DFT results

1. BaTiS3 (P63mc, #186): r2SCAN net spin moment 0.0 μ_B/atom
2. Rb2HgSe2 (Ibam, #72): PBE net spin moment 0.0 μ_B/atom
3. LiPt2Zn (P4/mmm, #123): r2SCAN net spin moment 0.0 μ_B/atom
4. Cu2AlS2Cl (I-4m2, #119): r²SCAN+rVV10 net spin moment 0.0 μ_B/atom
5. LiNi3 (Imm2): r2SCAN net spin moment 0.4 μ_B/atom
6. Fe2GaGe2 (C2/m, #12): r2SCAN net spin moment 0.0 μ_B/atom
7. Sr5FeCr2O8 (Pmmm, #47): r²SCAN+U net spin moment 0.0 μ_B/atom
8. TaVCo2Sb2 (I-42d, #122): PBE net spin moment 0.3 μ_B/atom
9. Hf7Ti3O20 (P-1, #2): HSE06 net spin moment 0.0 μ_B/atom
10. Ti2TaGeB4 (P3m1, #156): r2SCAN net spin moment 0.0 μ_B/atom
11. P2S16 (P1): r²SCAN+D4 net spin moment 0.0 μ_B/atom
12. MgAu2Ga (P63/mmc): r2SCAN net spin moment 0.0 μ_B/atom
13. MgSiO2(OH)2 (Pm, #6): r²SCAN0 net spin moment 0.0 μ_B/atom
14. Cs2AcTe2 (R-3m, #166): optB86b-vdW net spin moment 0.0 μ_B/atom
15. elpasolite-type Cs2KCuF6: PBE net spin moment 0.0 μ_B/atom
16. Pb2ZnTeO6 (Fm-3m, #225): r2SCAN net spin moment 0.0 μ_B/atom
17. CaFeVO5 (C2/c): r2SCAN net spin moment 0.0 μ_B/atom
18. Cs2NaInH6 (R-3m, #166): r2SCAN net spin moment 0.0 μ_B/atom
19. Ac2AlMoO6 (Fm-3m, #225): r2SCAN net spin moment 0.0 μ_B/atom
20. KSi2O4Br (R-3m, #166): r²SCAN+rVV10 net spin moment 0.0 μ_B/atom
21. CaMnTc2O6 (R3, #146): r²SCAN+U net spin moment 0.5 μ_B/atom
22. AlCrO2 (R-3m, #166): r2SCAN net spin moment 0.0 μ_B/atom
23. Ca2CrSbO6 (P21/c): r²SCAN+U+rVV10 net spin moment 0.3 μ_B/atom; vs lab value: saturation moment per atom 0.236 μB (powder, 5 K, magnetometry)
24. PdGa2S4 (P42/mnm, #136): r²SCAN+rVV10 net spin moment 0.0 μ_B/atom